Simulation summary

According to AM05, Pb5STe4 (I4/mmm) (+2% biaxial strain in the (001) plane, other dimensions held) (remark: doubtful) has a hole mass (harmonic mean over directions) of 0.135 m_e.
At the HSE06@PBE level, MgIn2HfO6 (P-3m1) (+2.25% uniaxial strain along [11-20], other dimensions held) shows a calculated smallest direct gap of 2.904 eV.
At the DFT-PBE level, HfCoB (Pmma) shows a formation energy of -0.67 eV per atom.
At the HSE06@PBE level, tetragonal ordered CsSnCl₁.₅Br₁.₅ (P4mm, #99) (uniaxial ε_[100] = +1.6%, ε_⊥ = 0) shows a calculated smallest direct gap of 1.143 eV. Experiment gives unstrained CsSnCl1.5Br1.5 (alloy, Pm-3m) a band gap of 2.26 eV (diffuse reflectance).
At the MACE-MPA-0 (machine-learned potential) level, trigonal CuAgIrPt (P3m1, #156) shows a shear modulus (Hill average) of 59.21 GPa, a Young's modulus (Hill average) of 159.4 GPa, an elastic constant C11 of 300.2 GPa, an elastic constant C12 of 156.5 GPa, an elastic constant C13 of 105.6 GPa and an elastic constant C33 of 241.7 GPa.
At the DFT-PBE level, rhombohedral Al₄NiCo₃ (R3, #146) (-0.5% uniaxial strain parallel to [112̄0]) shows a density of states within about 0.2 eV of the Fermi level of 0.764 states/eV per atom, an energy relative to the unstrained cell of 0.187 meV/atom and a uniaxial stress, positive in tension of -0.855 GPa.
According to DFT-PBE, orthorhombic CrCoO₄ (Cmcm, #63) ((010) biaxial strain, ε = +1.6%) has a largest spin moment on one atom of 2.428 μB, an energy relative to the unstrained cell of 3.317 meV/atom and a mean in-plane stress, positive in tension of 2.629 GPa.
According to MACE-MPA-0+D3(BJ) (machine-learned potential), rhombohedral BiKS₂ (R3̄m, #166) has a shear modulus (Hill average) of 23.72 GPa, a Young's modulus (Hill average) of 59.39 GPa, an elastic constant C11 of 77.76 GPa, an elastic constant C12 of 23.34 GPa, an elastic constant C13 of 26.22 GPa and an elastic constant C33 of 55.49 GPa.